a learned potential, which relaxed it where DFT didn't gives TlBa2BrO3 (I4mm) a MLIP-relaxed volume of 22.36 A^3/atom, a formation energy (MLIP relaxation, no DFT) of -2.108 eV/atom and an energy above hull (E_hull) from relaxation with only a machine learning interatomic potential of 89 meV per atom.
r²SCAN predicts that YPtSn (P-62m) has a cell volume per atom of 21.6 A^3/atom.
r2SCAN+rVV10 predicts that SnCl2 (Fm-3m) has a ΔE_f of -1.15 eV/atom. Experimentally, SnCl2 (Pnma) has a formation enthalpy of -325.1 kJ/mol (298 K, tabulated standard enthalpy of formation).
r2SCAN+rVV10 predicts that (ClO2F)2(Cl2)(ClF3)2 (P-1) has a theoretical E_gap of 1.91 eV.